formula  space group  case  experimental value  functional  remark  result
cubic LaPdSn  F-43m  -  -  MACE-MPA-0 (machine-learned potential)  -  energy of formation -0.85 eV per atom
orthorhombic ordered Hf0.5Zr0.5O2  Cmmm  under an applied pressure of 4 GPa  -  DFT (PBEsol)  -  longest distance from O to its first shell of neighbours 2.085 Å; change in volume -1.764 %
trigonal CaCd2P2  P-3m1  uniaxial strain ∥ [11-20]: +1.6%  unstrained CaCd2P2 (P-3m1): volume = 22.28 Å³/atom (diffraction)  DFT (PBEsol)  -  volume 21.9 Å³ per atom
orthorhombic C3HfTa2  Cmcm  -  -  DFT (PBEsol)  -  density 14.09 g/cm³; mean distance to the nearest neighbour 2.229 Å; lattice constant a 4.490 Å; lattice constant b 13.46 Å; lattice constant c 4.495 Å
cubic Al3Cu  Pm-3m  -  -  PET-OMat-S (machine-learned potential)  -  elastic Debye temperature 353.5 K
cubic Au  Fm-3m  -  bulk modulus = 167 GPa (fcc, 298 K)  r2SCAN meta-GGA  -  bulk modulus 155 GPa
trigonal CGe5Pb2Si4  P3m1  -  -  DFT (PBE)  -  density of states within about 0.4 eV of the Fermi level 0.334 states/eV per atom
CdCl2-type Cl2Mg  -  +3% equibiaxial strain in (0001)  unstrained Cl2Mg (R-3m): volume = 21.88 Å³/atom (diffraction)  PBEsol+D3(BJ)  -  volume 21.7 Å³ per atom
monoclinic Ag2NPS4  Cm  +1.6% equibiaxial strain in (001)  -  DFT-LDA  -  volume 17.9 Å³ per atom
tetragonal CsF6Rb2Sc  I4/m  +2.4% equibiaxial strain in (110)  -  r2SCAN meta-GGA  -  energy relative to the unstrained cell 3.839 meV/atom; mean in-plane stress, positive in tension 1.412 GPa
orthorhombic MoTi  Cmmm  -  -  r2SCAN meta-GGA  -  lattice constant a 3.180 Å; lattice constant b 4.666 Å; lattice constant c 4.274 Å; density 7.532 g/cm³; mean distance to the nearest neighbour 2.663 Å; shortest distance from Mo to another atom 2.663 Å
ordered TlCl0.5I0.5  -  free-standing 2D crystal  -  HSE06@PBE  -  computed band gap 2.80 eV
tetragonal Ge3NbSi3W2  I4mm  -2% equibiaxial strain in (100)  -  PET-OMAD-S (machine-learned potential)  -  volume 14.1 Å³ per atom
B2 AlRh  -  -  -  DFT-LDA  -  bulk modulus 227 GPa
FePtNi6  Pmm2  -  -  EAM (force field)  -  shear modulus (Hill average) 65.06 GPa; Young's modulus (Hill average) 174.1 GPa; Poisson's ratio (Hill average) 0.338; longitudinal speed of sound in a polycrystal 4.859 km/s; transverse speed of sound in a polycrystal 2.404 km/s; elastic Debye temperature 359.9 K
orthorhombic MnPtTe2  Imm2  +3.6% equibiaxial strain in (001)  -  DFT (PBEsol)  -  volume 21.8 Å³ per atom
ZrTiO4  P-4m2  at 2 GPa  ZrTiO4 (alloy, Pbcn) at ambient pressure: band gap = 3.65 eV (diffuse reflectance at room temperature)  GW (G0W0@LDA)  -  computed band gap 3.88 eV
orthorhombic B6CoFe5  Amm2  -  -  DFT (PBE)  -  net moment 0.51 μB per atom
rhombohedral As7Ga3In4  R3m  ordered, space group R3m, 29% unlike pairs  -  WC  doubtful: it includes the strain energy of another functional's geometry  energy of formation -0.24 eV per atom
cubic Al3Co  Pm-3m  -  Al3Co (phase not stated): formation enthalpy = -36.4 kcal/mol (298 K)  DFT-LDA  -  energy of formation -0.24 eV per atom
cubic NdS  Fm-3m  -  volume = 22.92 Å³/atom (diffraction)  PBEsol+U  -  volume 22.8 Å³ per atom
orthorhombic ordered Ga0.75Al0.25N  Amm2  +2% strain along [010], no Poisson relaxation  -  DFT (PBEsol)  -  hole mass (harmonic mean over directions) 0.436 m_e; energy relative to the unstrained cell 4.866 meV/atom; uniaxial stress, positive in tension 7.059 GPa
monoclinic Al2As3GaIn3P3  Cm  uniaxial strain ∥ [001]: -1%  -  HSE06@PBE  -  computed band gap 1.80 eV
stannite-type CoCu2S4Si  -  under an applied pressure of 2.5 GPa  -  DFT-LDA  -  net moment 0.00 μB per atom
hexagonal ReS8W3  P-6m2  -  -  PBE+D3(BJ)  -  energy of formation -0.82 eV per atom
CeTe3  -  free-standing 2D crystal  -  DFT-LDA  doubtful  work function 4.80 eV
wurtzite SeZn  -  -  band gap = 2.8 eV (wurtzite, 300 K, direct)  PBEsol+D3(BJ)  -  computed band gap 1.17 eV
tetragonal MoO8Pb2W  I-4  -3% strain along [110], no Poisson relaxation  -  DFT (PBEsol)  doubtful  mean electron mass 1.13 electron masses
cubic Br6Cs2InSc  Fm-3m  -  -  r2SCAN meta-GGA  -  volume 38.5 Å³ per atom
trigonal AlGaInN3  P3m1  -0.75% equibiaxial strain in (11-20)  -  HSE06@PBE  -  computed smallest direct gap 2.941 eV
Ti2SSe3  P-3m1  P-3m1 order with 25% unlike pairs  -  DFT-LDA  doubtful: it includes the strain energy of another functional's geometry  energy of formation -1.24 eV per atom
tetragonal InN4Sc2Y  I-4m2  -  -  HSEsol  -  computed band gap 1.73 eV